{"formula": "AsSr2", "sg": "I4/mmm, tetragonal", "xc": "r²SCAN+D4", "volume [Å3/atom]": 32.4}
{"formula": "In3Ti5", "sg": "P6_3/mcm, hexagonal", "case": "Ga replacing In (GaIn), 1 out of 12", "xc": "DFT-r2SCAN", "DOS within ~0.4 eV of EF [states/eV per atom]": 1.071}
{"formula": "TiHfTaSe6", "sg": "P3m1", "xc": "TM", "DOS within ~0.4 eV of EF [states/eV per atom]": 0.346}
{"formula": "MnO6Pt3", "sg": "Cmmm, orthorhombic", "xc": "DFT-PBEsol", "remark": "not the ground state; doubtful: the moment doesn't fit the electron count, so bands are partly filled on this k-mesh", "DOS within ~0.4 eV of EF [states/eV per atom]": 0.250, "electron spin polarization in an energy window around EF [%]": 2.20, "maximum local spin moment [Bohr magnetons]": 4.192}
{"formula": "3R-InSe", "expt.": "a = 4.002, c = 24.961 Å (gamma polytype, rhombohedral, X-ray diffraction)", "xc": "rVV10", "unit-cell parameter a [Å]": 4.130, "c-axis lattice parameter [Å]": 25.00}
{"formula": "Br2Cl4CsLiTe", "sg": "C2, monoclinic", "xc": "DFT-PBEsol", "electron effective mass m* [m0]": 1.48}
{"formula": "Al2SSe2", "sg": "Imm2", "case": "(010) surface, 11.3 Å film", "xc": "HISS", "computed Eg^dir [eV]": 3.859}
{"formula": "CGaNbTi", "sg": "P6_3mc, hexagonal", "case": "neutral Ga self-interstitial (Ga_i), 32-atom supercell, elemental reference states", "xc": "DFT-r2SCAN", "E_form [eV]": 1.25}
{"formula": "ordered In0.8Al0.2As0.2Sb0.8", "sg": "Imm2, orthorhombic", "case": "(100) surface plane, 9.0 Å slab", "xc": "DFT-HSE06", "computed Eg^dir [eV]": 1.230}
{"formula": "TiNiSnS3", "case": "sheet", "xc": "DFT-PBEsol", "E_vac − EF [eV]": 4.04}
{"formula": "Ta4NbV3C8", "sg": "Pmm2", "case": "Ge substituting for C (site 4 of 6), 1 in 16", "xc": "r²SCAN+SOC", "DOS within ~0.4 eV of EF [states/eV per atom]": 0.391}
{"formula": "ordered GaP0.625As0.375", "sg": "P3m1, trigonal", "case": "Zn replacing Ga (ZnGa) (site 2 of 8), 1 out of 24", "xc": "DFT (LDA)", "remark": "doubtful: it includes the strain energy of another functional's geometry", "energy of substitution [eV]": 0.76}
{"formula": "AuLa2Ni4Sb3", "sg": "P-4m2, tetragonal", "case": "Ag replacing Au (AgAu), 1 out of 4", "xc": "SOGGA", "DOS within ~0.4 eV of EF [states/eV per atom]": 0.577}
{"formula": "PtU", "sg": "R-3m, rhombohedral", "case": "(11-20) surface plane, 8.5 Å slab", "xc": "DFT-r2SCAN", "remark": "doubtful: the cell isn't fully relaxed", "E_vac − EF [eV]": 2.88}
{"formula": "Bi2CaO4", "sg": "Fdd2, orthorhombic", "xc": "HSE12s", "electron effective mass m* [m0]": 0.48}
{"formula": "kyanite (Al2SiO5)", "sg": "P-1", "case": "Pt substituting for Al (site 4 of 4), 1 in 8", "xc": "DFT-r2SCAN", "total magnetic moment per cell [Bohr magnetons]": 1, "maximum local spin moment [Bohr magnetons]": 0.577}
{"formula": "Al4CoCu5", "sg": "C2/m, monoclinic", "xc": "DFT-HSE06", "remark": "doubtful: it includes the strain energy of another functional's geometry", "formation energy from the elements [eV atom⁻¹]": -0.18}
{"formula": "BaTiNiP2", "sg": "I-4m2", "case": "neutral Ni-on-Ti antisite, 25-atom cell", "xc": "PBEsol+SOC", "remark": "doubtful", "total magnetic moment per cell [Bohr magnetons]": 0.419, "maximum local spin moment [Bohr magnetons]": 0.080, "maximum absolute m_orb over all atomic sites [Bohr magnetons]": 0.014}
{"formula": "Sr4TiCoO8", "sg": "Cmmm", "case": "neutral O interstitial, 28-atom cell", "xc": "r²SCAN+rVV10", "maximum local spin moment [Bohr magnetons]": 0.808}
{"formula": "BaFeIO6", "sg": "P312, trigonal", "xc": "DFT-PBEsol", "remark": "not the ground state; doubtful: the gap is so narrow that the bands may be crossed or inverted", "computed energy band gap [eV]": 0.05}
{"formula": "Cr2GaC MAX phase", "sg": "P63/mmc", "case": "Pb substituting for Ga, 25% Pb", "xc": "DFT-HSE06", "remark": "doubtful: the cell isn't fully relaxed", "DOS within ~0.4 eV of EF [states/eV per atom]": 0.254, "electron spin polarization in an energy window around EF [%]": -27.46, "total magnetic moment per cell [Bohr magnetons]": 16.8, "maximum local spin moment [Bohr magnetons]": 2.695}
{"formula": "ordered Cd0.25Hg0.25Zn0.5Te", "sg": "P-4m2, tetragonal", "xc": "Stillinger-Weber (force field)", "elastic constant C44 [GPa]": 19.59, "polycrystalline Poisson's ratio ν (Hill average)": 0.329}
{"formula": "ordered Ga0.5Al0.5P0.875As0.125", "sg": "R3m, rhombohedral", "case": "neutral Al-on-Ga antisite (AlGa) (site 3 of 4), 48-atom supercell, elemental reference states", "xc": "DFT-r2SCAN", "E_form [eV]": -0.45}
{"formula": "OSbSe", "case": "S replacing Sb (SSb) in a sheet, 1 out of 10", "xc": "DFT-PBEsol", "remark": "doubtful", "conduction band minimum below the vacuum level [eV]": 4.44}